First-principles data

Crystal, Symmetry, Case, Theory, Remark, Atomic volume [Å^3/atom], measured
RuIrNi4Si6, No. 25, -, HISS+SOC, -, 11.7, -
Ca2NiO4, No. 139, "AFM, alternating (101) planes", GGA-PBEsol, -, 11.3, -
RaSnF6, R-3, -, r²SCAN, -, 15.4, -
ScPtCo2, No. 123, -, r2SCAN-L, -, 14.2, -
Cs2NiTeO6, No. 164, at 12 GPa, GGA-PBEsol, -, 14.5, -
KBaP, F-43m, -2.4% biaxial strain in the (110) plane, PET-MAD-S 1.6 (machine-learned potential), -, 35.8, -
TiCo2Sn, No. 123, -1% (001) biaxial strain, MACE-MPA-0 (machine-learned potential), -, 14.0, unstrained TiCo2Sn (Fm-3m): volume 13.91 Å³/atom (diffraction)
K2TaCl6, No. 225, +0.5% (110) biaxial strain, r²SCAN, -, 26.9, "unstrained K2TaCl6 (Fm-3m): volume 27.72 Å³/atom (293 K, diffraction)"
Ca2MnO4, No. 139, -, GGA-PBEsol, not the ground state, 11.4, -
LuAlH4F2, No. 139, -, GGA-PBEsol, -, 13.9, -
V4ZnAlC2, No. 187, +3% strain applied along the [1-100] axis, HISS, -, 11.6, -
CClN, No. 129, -, rVV10, -, 19.9, CClN (Pmmn): volume 21.63 Å³/atom (diffraction)
Ga6AlN2P5, No. 8, -, GFN1-xTB (tight binding), -, 19.5, -
HfTiZr2Ta4Ge4, No. 99, +1% strain applied along the [100] axis, r²SCAN, -, 18.2, -
PbTa2O6, P4/mmm, -, HSE06, -, 13.8, -
Nb3Ru4In, No. 166, +0.75% (0001) biaxial strain, MACE-MPA-0 (machine-learned potential), -, 16.3, -